crystal; space group; case; functional; remark; result; experiment
KMgSb; P4/nmm; -; DFT (r2SCAN); -; volume 32.0 A^3/atom; volume = 31.65 Å³/atom (diffraction)
ordered Mg₀.₅Zn₀.₅Se; R3m; -1.2% (0001) biaxial strain; PBEsol+D3(BJ); -; theoretical smallest direct gap 1.565 eV; -
MgRhSc₂; P4mm; at 6 GPa; CHGNet 0.3.0 (machine-learned potential); -; wavenumber of the lowest-lying optical phonon at the Brillouin zone centre (negative if imaginary) 102.3 cm^-1; -
Be₅CdHgS₇; R3m; -; PET-OMAD-S+D3(BJ) (machine-learned potential); without LO-TO splitting; highest-frequency Γ mode without LO–TO splitting 659 cm^-1; -
IrLaP₂Ru; I-4m2; -; PET-OMAD-S (machine-learned potential); -; "C44 20.09 GPa; Poisson's ratio (Voigt–Reuss–Hill average) 0.302; polycrystalline longitudinal sound velocity 4.095 km/s; transverse wave speed cT in a polycrystalline solid 2.181 km/s; ΘD (elastic) 281.8 K"; -
GaNbNi₄; C2/m; -1% (010) biaxial strain; hybrid DFT (HSE06); doubtful: it relaxed to a cell whose proportions differ from the given one's by over 8%; theoretical electronic band gap 0.00 eV; -
Cu₆S₈SnW; F-43m; -; r²SCAN+SOC; -; volume 19.7 A^3/atom; -
Ti4GaSn; C2/m; -; hybrid DFT (HSE06); -; volume 17.1 A^3/atom; -
As₂CuGa₃Te₂; P-4m2; +1% (110) biaxial strain, out-of-plane dimension fixed; DFT-PBEsol; -; "strain energy 2.046 meV per atom; average in-plane stress (tensile positive) 1.310 GPa"; -
D022 Al₃V; -; +0.5% (110) biaxial strain; AM05; -; volume 14.5 A^3/atom; -
Cd₄Hg₂STe₅; P3m1; -1% (0001) biaxial strain; Stillinger-Weber (force field); -; volume 31.8 A^3/atom; -
AgCuS; P6₃/mmc; with the lattice vectors of NaCuS; DFT-PBEsol; -; wavenumber of the lowest-lying optical phonon at the Brillouin zone centre (negative if imaginary) -49.29 cm^-1; -
AtCl₂Li₃; Imm2; -2.4% (001) biaxial strain; DFT-PBEsol; without LO-TO splitting; highest-frequency Γ mode without LO–TO splitting 391 cm^-1; -
NbRuTa₂; Fm-3m; -; SevenNet-0 (machine-learned potential); -; volume 16.9 A^3/atom; -
AlBr₆CdRb; P312; -; PET-OMAD-S (machine-learned potential); -; K0 16 GPa; -
PPbSr; P4/nmm; at 3 GPa; DFT-PBEsol; -; volume 27.3 A^3/atom; -
FeGa; Pm-3m; -; WC+SOC; -; magnetization M 0.36 μB/atom; -
ZrNbVW; F-43m; on the lattice of TiNbVW; AM05; -; "density of electronic states g(E) within roughly 0.2 eV on either side of the Fermi level 1.361 states/eV per atom; average electron speed at the Fermi level 4.568 10⁵ m/s"; -
In₂LaN₄Sc; Cmmm; -; DFT (r2SCAN); -; density of electronic states g(E) within roughly 0.2 eV on either side of the Fermi level 0.055 states/eV per atom; -
Ag₃Ni; Pmmm; -; hybrid DFT (HSE06); -; volume 15.8 A^3/atom; -
Ru₆TaW; P4/mmm; -; AM05; -; density of electronic states g(E) within roughly 0.2 eV on either side of the Fermi level 1.033 states/eV per atom; -
CsGeI₆Sb; P312; at 3 GPa; PBE0; -; theoretical electronic band gap 3.39 eV; -
vacancy-ordered double perovskite Br₆Cs₂Sn; Fm-3m; -; DFT (r2SCAN); without LO-TO splitting; highest-frequency Γ mode without LO–TO splitting 207 cm^-1; highest zone-centre phonon = 222 cm⁻¹ (298 K, nu3 (t1u) mode)
CaPtH4; Immm; -; AM05; -; volume 10.5 A^3/atom; -